Computed values

Calculations on NaCaBi in P4/nmm, No. 129 with r²SCAN yield a bulk modulus B0 of 30 GPa.
Experiment gives TaB2 (P6/mmm) a bulk modulus of 336.3 GPa (AlB2-type hexagonal, powder, equation of state from high-pressure X-ray diffraction). Calculations on hexagonal TaB2 with r²SCAN yield a bulk modulus B0 of 317 GPa.
Calculations on CaAl2F8 in C2/m with r²SCAN yield a bulk modulus B0 of 75 GPa.
Calculations on La2NiRuO6 in P21/c, No. 14 with r²SCAN yield a bulk modulus B0 of 168 GPa.
With r²SCAN+rVV10, we obtain for CsRbKAuPb3Sn in P21/m, No. 11 a bulk modulus B0 of 17 GPa.
Calculations on CuCd3Os4O13F in Cm, No. 8 with r²SCAN+U yield a bulk modulus B0 of 172 GPa.
With r²SCAN+U+rVV10, we obtain for Cu3FeGaRh3O9 in P3m1 a bulk modulus B0 of 199 GPa.
With r²SCAN, we obtain for Fe3H in P-4m2, No. 115 a bulk modulus B0 of 165 GPa.
Calculations on HgSbSe in R-3m with r²SCAN+rVV10 yield a bulk modulus B0 of 32 GPa.
With r²SCAN, we obtain for Fe6Ta4O19 in P-31m, No. 162 a bulk modulus B0 of 109 GPa.
Calculations on gamma-Li3PO4 with r²SCAN yield a bulk modulus B0 of 77 GPa.
With r²SCAN+rVV10, we obtain for Cu3Pd(P2O7)2 in P1, No. 1 a bulk modulus B0 of 84 GPa.